First-principles data

1. MgZnO2 (P3m1): GW (G0W0@LDA) calculated E_g 3.70 eV [experimental value: MgZnO2 (alloy, P63mc): band gap = 4.5 eV (film)]
2. ZnSe (P6_3mc, no. 186), same cell size and shape as ZnS: HSE06@PBE calculated E_g 3.20 eV [experimental value: unstrained ZnSe (wurtzite, P63mc): band gap = 2.8 eV (300 K, direct)]
3. AlAs (P6_3/mmc, no. 194), at 2 gigapascals: hybrid DFT (HSE06) calculated E_g 0.00 eV [experimental value: AlAs (F-43m) at ambient pressure: band gap = 2.15 eV (300 K)]
4. Mg2CdCaSe4 (Cm, no. 8): HSE06@PBE calculated E_g 2.79 eV
5. AsSbSTe2, two-dimensional crystal, biaxially strained in plane by +2%: GLLB-SC calculated E_g 1.13 eV
6. CaHf2O5 (Cmcm), -1.5% biaxial strain in the (001) plane: DFT (r2SCAN) calculated E_g 5.48 eV
7. GeHfO4 (Cmmm, no. 65): BLYP calculated E_g 1.10 eV
8. rock-salt CsH (Fm-3m): HSE06@PBE calculated E_g 3.16 eV [experimental value: band gap = 4.4 eV (at zero pressure)]
9. S (P3_221, no. 154): r²SCAN+D3(BJ) calculated E_g 2.23 eV [experimental value: S (native sulfur, Fddd): band gap = 2.6 eV (approximate)]
10. wurtzite SiC, under uniaxial strain of -0.5% in the [0001] direction: GFN1-xTB (tight binding) calculated E_g 2.72 eV [experimental value: unstrained SiC (2H, P63mc): band gap = 3.33 eV (indirect, exciton gap)]
11. MgInAlO4 (R3m, no. 160), at 6 gigapascals: r²SCAN0 calculated E_g 5.74 eV
12. Ta7Co6 μ phase, sheared by +2.25% between the [0001] and [11-20] axes: DFT (PBEsol) calculated E_g 0.00 eV
13. TaNb2B2 (P4/mbm, no. 127): DFT (r2SCAN) calculated E_g 0.00 eV
14. NaCl-type YbTe: DFT (PBE) (remark: doubtful; 4f levels left out) calculated E_g 1.46 eV [experimental value: band gap = 2.0 eV]
15. CrCoBr4 (Cmmm, no. 65): DFT (PBE) calculated E_g 0.00 eV
16. Ge5Si7 (P3m1, no. 156), under uniaxial strain of -2% in the [1-100] direction: DFT (r2SCAN) (remark: doubtful: so small a gap may close between the k-points) calculated E_g 0.04 eV